Calculated properties

Task: estimate the PBEsol result for orthorhombic Al4PAs3 (Pmm2) (lattice parameters set to Ga4PAs3 values) (remark: doubtful).
Answer: hole effective mass (harmonic mean over directions) 0.284 mₑ

Task: estimate the MACE-MPA-0 (machine-learned potential) result for Mg2CdZn2S5 (R3m).
Answer: formation energy per atom -1.00 eV/atom

Q: What does PBEsol+D3(BJ)-ATM give for alpha-quartz SiO2?
A: The calculated band gap is 5.81 eV.
In experiments on it, the band gap is 9.0 eV (quartz, approximate).

Q: What does PET-OMAD-S+D3(BJ) (machine-learned potential) give for hexagonal W3MoS8 (P-6m2)?
A: The average volume per atom is 16.5 Å³/atom.

Q: What does PBE give for monoclinic WSi3O8 (C2)?
A: The calculated minimum direct energy gap is 1.418 eV.

Q: What does optB88-vdW give for Au4TiS4 (I-42m) (remark: doubtful)?
A: The D(E) averaged from about 0.2 eV below to about 0.2 eV above EF is 0.050 states/eV per atom.

Task: estimate the LDA result for monoclinic CdSnGe2O7 (C2) (+1% uniaxial strain parallel to [100]).
Answer: electron effective mass 0.23 mₑ

Q: What does PBE0@PBE give for 2H beta-GaSe?
A: The calculated minimum direct energy gap is 2.256 eV.
As measured, it has a smallest direct gap of 1.97 eV (powder, diffuse reflectance).

Task: estimate the PBE+U result for rhombohedral BaNi2As2O8 (R-3).
Answer: length of lattice vector a 5.021 Å and c 24.01 Å
Experiment gives it a = 4.94, c = 23.43 Å (rhombohedral honeycomb layered, hexagonal setting).

Q: What does PBE give for trigonal HfWVC3 (P-3m1) (external pressure of 10 GPa) (remark: without LO-TO splitting)?
A: The top zone-centre optical mode is 717 cm-1.

Q: What does PBE give for InAl2P3 (Pmm2) (+2% uniaxial strain along [010])?
A: The total energy per atom referenced to zero strain is 2.997 meV atom⁻¹ and the uniaxial stress σ (positive in tension) is 2.128 GPa.

Task: estimate the PBEsol result for NiCu (P4/nmm).
Answer: D(E) averaged from about 0.2 eV below to about 0.2 eV above EF 1.074 states/eV per atom, mean carrier speed at the Fermi energy 2.662 10⁵ m/s, degree of spin polarisation around EF -57.46 % and maximum site-projected spin moment 0.403 μB

Task: estimate the GLLB-SC result for a 2D slab of Pb3GeSSe2Te (uniaxial strain of +1.5% parallel to the shortest primitive vector).
Answer: hole effective mass (harmonic mean over directions) 0.272 mₑ

Task: estimate the HSE06@PBE result for trigonal Cd2HgZnS4 (P3m1) (ε_biax = +0.8% in the (0001) plane).
Answer: calculated band gap 1.58 eV

Q: What does LDA give for D03 Fe3Ga?
A: The D(E) averaged from about 0.2 eV below to about 0.2 eV above EF is 0.925 states/eV per atom, the mean carrier speed at the Fermi energy is 2.498 10⁵ m/s, the degree of spin polarisation around EF is -46.11 % and the maximum site-projected spin moment is 2.431 μB.
In experiments on Fe3Ga (Fm-3m), the ordered moment is 1.7 μB (for Fe).

Q: What does vdW-DF-cx give for delta-TiCu (P4/mmm) (+3.6% uniaxial strain parallel to [100])?
A: The mean carrier speed at the Fermi energy is 3.987 10⁵ m/s, the total energy per atom referenced to zero strain is -0.419 meV atom⁻¹ and the uniaxial stress σ (positive in tension) is 0.515 GPa.

Q: What does optB88-vdW give for hexagonal Ti2CS (P6_3/mmc)?
A: The D(E) averaged from about 0.2 eV below to about 0.2 eV above EF is 0.277 states/eV per atom.

Task: estimate the PBEsol result for Ti5Co11 (P4mm) (+1.6% biaxial strain in the (100) plane, other dimensions held).
Answer: D(E) averaged from about 0.4 eV below to about 0.4 eV above EF 1.151 states/eV per atom, degree of spin polarisation around EF -37.75 %, maximum site-projected spin moment 1.170 μB, total energy per atom referenced to zero strain 6.468 meV atom⁻¹ and average in-plane normal stress (+ tensile, − compressive) 6.289 GPa

Q: What does PBEsol give for hexagonal CdTe?
A: The calculated band gap is 0.51 eV.
Experimentally, CdTe (P63mc) has a band gap of 1.47 eV (film, UV-Vis absorption).

Task: estimate the PBE result for Fe3PtNi8 (C2/m).
Answer: magnetization M 1.18 μB/atom

Q: What does PBEsol give for monoclinic VCo2PdSi2 (P2_1/m) (lattice parameters set to VCo2NiSi2 values)?
A: The calculated band gap is 0.00 eV.

Q: What does LDA give for rhombohedral MgTi4O8 (R-3m) (ε_biax = +1% in the (0001) plane)?
A: The D(E) averaged from about 0.4 eV below to about 0.4 eV above EF is 0.334 states/eV per atom, the total energy per atom referenced to zero strain is 2.221 meV atom⁻¹ and the average in-plane normal stress (+ tensile, − compressive) is 3.391 GPa.

Q: What does PBE give for orthorhombic W2IrNi (Pmm2)?
A: The softest optical mode frequency at q = 0 (negative if unstable) is 89.15 cm-1.

Q: What does PET-OMat-S (machine-learned potential) give for orthorhombic Ca2AuGe (Amm2) (remark: without LO-TO splitting)?
A: The top zone-centre optical mode is 200 cm-1.

Task: estimate the PBE+D4+U result for tetragonal Mg3S2Se (I-4m2).
Answer: average volume per atom 23.5 Å³/atom

Task: estimate the r2SCAN+D3(BJ) result for tetragonal Mg4NAsCl2 (I-4m2).
Answer: electron effective mass 0.25 mₑ

Q: What does PET-OMat-S (machine-learned potential) give for hexagonal TiAl (P-6m2) (ε_biax = +2% in the (0001) plane)?
A: The average volume per atom is 17.1 Å³/atom.

Task: estimate the r2SCAN+D3(BJ) result for rhombohedral AgAlSSe (R3m) (ε_biax = +3% in the (0001) plane).
Answer: total energy per atom referenced to zero strain 10.08 meV atom⁻¹ and average in-plane normal stress (+ tensile, − compressive) 2.405 GPa

Task: estimate the PET-MAD-S 1.6 (machine-learned potential) result for rhombohedral Ti4VC2N3 (R3m).
Answer: Hill-averaged shear modulus GH 159.2 GPa, E_Hill 395.2 GPa, C11 457.5 GPa, C12 142.6 GPa, C13 166.6 GPa and C33 427.9 GPa

Task: estimate the PBE result for rhombohedral ScInGa2O6 (R3) (+3% (0001) biaxial strain, out-of-plane dimension fixed) (remark: doubtful).
Answer: total energy per atom referenced to zero strain 25.02 meV atom⁻¹

Q: What does PBE give for orthorhombic HfVSi4 (Amm2) ([100], [010] shear strain component = +6.75%)?
A: The mean NN distance is 2.468 Å, the shortest Si nearest-neighbour distance is 2.399 Å and the longest Si–X distance (X = first-shell neighbor) is 2.986 Å.

Task: estimate the HSE06@PBE result for orthorhombic MgSiAs2O8 (Amm2) (-2% uniaxial strain parallel to [010]).
Answer: calculated minimum direct energy gap 4.416 eV